CsK$_2$Au$_3$Br$_6$ (cesium potassium gold bromide) [C2/m] by PBEsol → formation energy -0.97 eV/atom
Pd-Ag compound Pd$_5$Ag [P4/mmm] by r2SCAN → resistivity from phonons at 300 K (in the basal plane) 11.67 μΩ cm, resistivity from phonons at 300 K (along c) 15.26 μΩ cm, electron-phonon coupling constant λ 0.328, electrons' mean free path at 300 K 9.817 nm
cobalt monosilicide (CoSi) [P6$_3$/mmc] by PBEsol+DMFT → largest lasting moment of a d shell in the paramagnet 0.086 μB, largest instantaneous moment of a d shell 1.325 μB, mass enhancement of the quasiparticles 1.238
ordered Sc$_{0.75}$Al$_{0.25}$N [I4/mmm], at 2.5 GPa by TASK (remark: doubtful: the run may have ended in a false, metastable or unconverged electronic or spin state) → calculated smallest direct gap 1.223 eV
ordered KSe$_{0.75}$S$_{0.25}$ [P3m1] by PBEsol → formation energy -0.92 eV/atom
TiSi$_2$C$_3$ [Pmm2] by PBEsol → formation energy -0.10 eV/atom
ScVB$_4$ (scandium vanadium boride) [Immm] by SevenNet-l3i5 (machine-learned potential) → bulk modulus 228 GPa
Al$_2$BP$_3$ [I$\bar{4}$m2], +2.25% shear strain between [110] and [001] by r2SCAN → mean distance to the nearest neighbour 2.199 Å, shortest distance from B to its first shell of neighbours 2.091 Å, longest distance from B to its first shell of neighbours 2.114 Å
Sc$_2$In$_2$AlN$_5$ (scandium indium aluminum nitride) [R$\bar{3}$m] by revTPSS → mean electron effective mass 0.45 m_e
Cd-Ag-Bi compound CdAgBi [P6$_3$mc] by mBEEF → formation energy 0.05 eV/atom
Co$_2$AlGe$_2$ (cobalt aluminum germanide) [P$\bar{3}$m1], +2% biaxial strain in the (0001) plane by HSE06 (remark: without LO-TO splitting) → highest zone-center phonon frequency 331 cm-1
Ba-Au-Al compound Ba$_2$AuAl$_7$ [P$\bar{4}$m2] by PBEsol (remark: doubtful) → phonon-limited resistivity at 300 K 40.3 μΩ cm
K$_2$NaH$_3$F$_6$ [C2/m] by r2SCAN → mean distance from K to its 6 nearest neighbours 2.645 Å, mean distance from Na to its 6 nearest neighbours 2.313 Å
SrCr$_2$C$_2$ (strontium chromium carbide) [I4/mmm], -1% biaxial strain in the (001) plane by r2SCAN → calculated band gap 0.00 eV
niobium disilicide (NbSi$_2$) [Cmcm] by HSE06 → density of states within about 0.2 eV of the Fermi level 0.314 states/eV per atom
Na2AlGaS4 [I-4] by PBEsol → lowest optical phonon at the zone centre (negative if imaginary) 90.70 cm⁻¹, mean electronic relative permittivity 4.451, long-wavelength refractive index (mean over directions) 2.110, birefringence (extraordinary less ordinary index) -0.001
W$_2$CrSe$_4$Te$_2$ [P3m1], -2.4% uniaxial strain along [0001] by r2SCAN+rVV10 (remark: not the ground state; doubtful) → mean transverse strain 0.121 %
RaPdF6 [R-3m] by r2SCAN → volume 15.3 Å³/atom
Ti$_2$AlN (titanium aluminum nitride) [P6$_3$/mmc], -1% uniaxial strain along [1-100] by r2SCAN → density of states within about 0.2 eV of the Fermi level 0.451 states/eV per atom, energy relative to the unstrained cell 1.249 meV/atom, uniaxial stress, positive in tension -3.085 GPa
Ti-Nb-Al compound TiNb$_2$Al$_9$ [Fmmm], at 7.5 GPa by PET-OMat-S (machine-learned potential) → lowest optical phonon at the zone centre (negative if imaginary) 130.2 cm⁻¹
Zn$_3$Ga$_3$SbAs$_2$S$_3$ [Cm] by r2SCAN → formation energy -0.62 eV/atom
silicon(IV) oxide (SiO$_2$) [Ibam], -2.4% biaxial strain in the (010) plane by LDA → calculated smallest direct gap 5.781 eV; vs observed: unstrained SiO2 (P42/mnm): optical gap 8.75 eV (single crystal, 290 K, optical absorption threshold)
LaTiC (lanthanum titanium carbide) [Pmmn], on the lattice of LaScC by HSE12s → calculated band gap 0.00 eV
TiSnS$_2$Te$_2$ [P3m1], on the lattice of ZrSnS2Te2 by r2SCAN+D3(BJ)+SOC → density of states within about 0.2 eV of the Fermi level 0.187 states/eV per atom